First-principles data

| crystal | space group | method | result | experiment |
|---|---|---|---|---|
| gallium tantalum fluoride GaTaF6 | Fm-3m, #225 | r²SCAN0 | calculated band gap 6.61 eV | - |
| NiRuOF6 | Cm, #8 | r²SCAN+U | formation energy -1.84 eV/atom | - |
| SrZnSiO4 | Cc, #9 | PBE | formation energy -2.54 eV/atom | - |
| intermetallic Ca5Hg3 | I4/mcm, #140 | PBE | formation energy -0.45 eV/atom | formation enthalpy -360 kJ/mol (298 K, Knudsen effusion mass spectrometry) |
| Cr3Ir4O14 | Pnnm | r²SCAN+U | bulk modulus 251 GPa | - |
| lanthanum thorium oxide La2ThO5 | R-3m, #166 | HSE06 | calculated least direct gap 5.70 eV; density 7.83 g/cm³; energy above competing phases 17 meV/atom | - |
| TlNO2 | C2/c, #15 | r2SCAN | formation energy -0.40 eV/atom | TlNO2 (cubic, Pm-3m): formation enthalpy -142 kJ/mol, or -0.368 eV/atom (298 K) |
| cesium magnesium vanadium chloride Cs2MgVCl6 | P-3m1, #164 | r²SCAN+rVV10 | largest atomic moment 2.45 μB; magnetisation 0.00 T; lead of parallel spins over the best other order -2 meV per magnetic atom | - |
| Rb2KLuF6 | Fm-3m | r2SCAN | density 4.20 g/cm³; energy above competing phases 25 meV/atom; cohesive energy 4.73 eV/atom | - |
| intermetallic Ca3Tl | Fm-3m, #225 | r²SCAN+rVV10 | volume 32.0 Å³/atom | - |
| Sr(OH)Br | P213 | r²SCAN+rVV10 | density 4.03 g/cm³; cohesive energy 4.38 eV/atom | - |
| barium mercury chromium fluoride BaHgCrF4 | Cccm, #66 | r²SCAN+U | density 5.49 g/cm³ | - |
| magnesium manganese selenide MgMnSe2 | Pnnm, #58 | r2SCAN | formation energy -1.17 eV/atom | - |
| potassium gallium oxide K2Ga4O7 | P-31m, #162 | r2SCAN | volume 11.9 Å³/atom | - |
| Mg2VN3 | Cmcm | r2SCAN | volume 11.2 Å³/atom | - |
| cerium silicide Ce3Si2 | P4/mbm, #127 | r2SCAN | density 6.13 g/cm³; energy above competing phases 12 meV/atom; cohesive energy 4.89 eV/atom; states at Fermi level 0.92 per eV per atom | density 5.979 g/cm³ (X-ray) |
| epsilon-FeO(OH) | - | r²SCAN+rVV10 | largest atomic moment 3.76 μB; magnetisation 0.00 T; lead of parallel spins over the best other order -293 meV per magnetic atom | FeO(OH) (α (goethite), Pnma): ordered moment 4 μB (for Fe); FeO(OH) (goethite, Pnma): saturation magnetisation 0.0025 T (weak moment from uncompensated spins at vacancies) |
| barium ruthenium hydride Ba2RuH6 | Fm-3m, #225 | PBE | magnetic moment 0.00 μB/atom | - |
| RbBa4Sb3O | I4/mcm, #140 | r²SCAN+rVV10 | bulk modulus 28 GPa | - |
| Sr2NiH4 | P213 | r2SCAN | formation energy -0.52 eV/atom | - |
| CrMnPt2 | P4/mmm | r2SCAN | formation energy -0.64 eV/atom | - |
| Ca6GaBi2 | P-62m | r²SCAN+rVV10 | formation energy -0.74 eV/atom | - |
| xenotime-type LuPO4 | - | r²SCAN+D3 | formation energy -3.30 eV/atom | formation enthalpy -1956 kJ/mol, or -3.378 eV/atom (powder, 298.15 K, oxide-melt solution calorimetry) |
| potassium tungsten molybdenum selenide K2W3Mo3Se6 | Pm, #6 | r²SCAN+rVV10 | calculated band gap 0.07 eV | - |